When strontium aluminum niobate (space group P4/mmm, #123) (+1.6% (001) biaxial strain) is calculated with GLLB-SC, the theoretical band gap is 2.24 eV. We ran DFT-PBE on In2SiGeO7 (space group Cm, #8) (+1.6% strain along the [001] axis, no transverse cell relaxation) and found that its theoretical band gap is 2.35 eV. When a 2D sheet of La2SSe2 is calculated with DFT-PBE, the theoretical band gap is 2.22 eV. When CoPdNi6 (space group P4/mmm, #123) is calculated with DFT-PBEsol, the theoretical band gap is 0.00 eV. We ran DFT-PBE on HfZrO3S (space group Pmm2, #25) (remark: doubtful: it relaxed to a cell whose proportions differ from the given one's by over 8%) and found that its theoretical band gap is 2.04 eV. When Zn2STe (space group R3m, #160) is calculated with HSEsol, the theoretical band gap is 1.17 eV. As measured, ZnS0.5Te0.5 (alloy) has a band gap of 2.36 eV. When pyrite-type ruthenium disulfide (space group Pa-3, #205) (+1.5% (001) biaxial strain) is calculated with TPSS, the theoretical band gap is 0.78 eV. Experiment gives unstrained RuS2 (Pa-3) a band gap of 1.38 eV. We ran HSEsol on Zn6SSe3Te2 (space group P3m1, #156) and found that its theoretical band gap is 1.29 eV. When ilmenite-type ZnSnO3 (space group R-3) (+1.5% biaxial strain in the (0001) plane, other dimensions held) is calculated with HSE06@PBE, the theoretical band gap is 3.00 eV. Experiment gives unstrained ZnSnO3 (R-3) a band gap of 3.7 eV (powder, optical absorption). When Ge4SSe3 (space group P21, #4) (under uniaxial strain of -1.2% in the [010] direction) is calculated with HSE06@PBE, the theoretical band gap is 1.16 eV. In experiments on GeS0.25Se0.75 (alloy, Pnma), the band gap is 1.27 eV (nanostructure, diffuse reflectance). We ran HSEsol on Sc2InN3 (space group I4/mmm, #139) and found that its theoretical band gap is 1.55 eV. We ran GW (G₀W₀@PBEsol) on MgZn3O4 (space group Cm, #8) and found that its theoretical band gap is 2.73 eV. As measured, MgZn3O4 (alloy, P63mc) has a band gap of 3.83 eV (film, optical absorption). When AlGaO3 (space group R3c) is calculated with optB88-vdW, the theoretical band gap is 3.56 eV. Experimentally, AlGaO3 (alloy, R-3c) has a band gap of 6.45 eV (film, XPS energy-loss onset). We ran DFT-PBEsol on Ba3Hf2TiO9 (space group P4/mmm, #123) and found that its theoretical band gap is 1.84 eV. We ran PW91 on Ge2InSbTe5 (space group Cm, #8) and found that its theoretical band gap is 0.23 eV. We ran DFT-r2SCAN on C49 zirconium disilicide (+1% biaxial strain in (001), no Poisson relaxation) and found that its theoretical band gap is 0.00 eV. Measurements on unstrained ZrSi2 (Cmcm) find a band gap of 0 eV (metallic, no gap). We ran PBE0@PBE on Ta3NbSe16I2 (space group F222, #22) (under uniaxial strain of +2% in the [001] direction) (remark: doubtful: the step to a band edge, which was taken from another method's bands, may not hold here) and found that its theoretical band gap is 0.96 eV. When TlGaBi2 (space group P4/mmm, #123) (in the unit cell of TlInBi2) is calculated with WC, the theoretical band gap is 0.00 eV. When silver hydride (space group P63mc, #186) is calculated with GLLB-SC, the theoretical band gap is 1.42 eV. When VSnTe4 (space group P3m1, #156) (spin-unpolarized) is calculated with DFT (LDA), the theoretical band gap is 0.00 eV. When filled skutterudite LaRu4As12 (space group Im-3) is calculated with DFT-PBE, the theoretical band gap is 0.00 eV. When it is measured, the band gap is 0 eV (filled skutterudite, a metal, no gap). We ran DFT-HSE06 on SnGe6Si (space group P3m1, #156) (under uniaxial strain of -1.5% in the [0001] direction) and found that its theoretical band gap is 0.00 eV. We ran revTPSS on BaPbPI (space group Pmm2) (remark: doubtful: the gap is so narrow that the bands may be crossed or inverted) and found that its theoretical band gap is 0.13 eV. When trigonal potassium hexafluorogermanate is calculated with DFT-PBEsol, the theoretical band gap is 6.02 eV. When Sn3S4Se2 (space group C2/m, #12) (C2/m-type order, 44% pairs of dissimilar atoms) is calculated with PBE+D3(BJ), the theoretical band gap is 0.91 eV. We ran DFT-r2SCAN on antifluorite rubidium selenide (space group Fm-3m, #225) (P = 1 GPa) and found that its theoretical band gap is 2.30 eV. We ran r2SCAN+rVV10 on titanium digermanide (space group I4/mmm, #139) and found that its theoretical band gap is 0.00 eV. As measured, TiGe2 (Fddd) has a band gap of 0 eV (metallic, no gap). We ran DFT-PBE on Hf3Ge3N8 (space group R-3m, #166) and found that its theoretical band gap is 0.00 eV. We ran HSEsol+SOC on PbCdO2 (space group P4/mmm, #123) and found that its theoretical band gap is 0.00 eV. We ran HSE06@PBE on SbGaAlN3 (space group Cc, #9) and found that its theoretical band gap is 2.40 eV. We ran revPBE on Ni2AlFe (space group P4/mmm, #123) (under uniaxial strain of +1.5% in the [001] direction) and found that its theoretical band gap is 0.00 eV. We ran DFT (LDA) on TiVS2Se2 (space group P3m1, #156) and found that its theoretical band gap is 0.00 eV.